PbSi4CGe4 (Imm2), +1% biaxial strain in the (001) plane by r2SCAN → energy relative to the unstrained structure 1.736 meV per atom, average in-plane stress (tensile positive) 1.377 GPa
trigonal MgCd$_2$Te$_3$ (P3m1, trigonal), (0001) in-plane biaxial strain of +2%, no out-of-plane cell relaxation by PBEsol (remark: without LO-TO splitting) → highest Γ-point phonon frequency 244 cm⁻¹
rhombohedral NaAg$_4$As$_2$ (R$\bar{3}$m, rhombohedral) by PBEsol → electronic density of states near the Fermi level (within about 0.2 eV) 0.304 states/eV per atom
rhombohedral HfLiTeSe (R3m, rhombohedral), at 8 GPa by revPBE → electronic density of states near the Fermi level (within about 0.2 eV) 0.374 states/eV per atom, mean Fermi velocity ⟨v$_F$⟩ 5.575 10⁵ m/s
rhombohedral NaAgCl$_2$ (R3m, rhombohedral) by PBEsol → E$_{form}$ -1.07 eV per atom
orthorhombic Al$_3$NAs$_2$ (Imm2, orthorhombic) by PBE+D3 → electronic density of states near the Fermi level (within about 0.2 eV) 0.030 states/eV per atom
orthorhombic CoNi$_3$B$_2$ (Fmm2, orthorhombic), +1.5% biaxial strain parallel to (001) by LDA → magnetization M 0.12 Bohr magnetons per atom
hexagonal ordered GaTe$_{0.5}$Se$_{0.5}$ (P$\bar{6}$m2, hexagonal), +2.4% biaxial strain parallel to (0001) by HSE06 (remark: doubtful: the step to a band edge, which was taken from another method's bands, may not hold here) → theoretical energy gap 0.00 eV [experimental value: GaTe0.5Se0.5 (alloy, monoclinic, C2/m): band gap = 1.8 eV (nanostructure, photoluminescence)]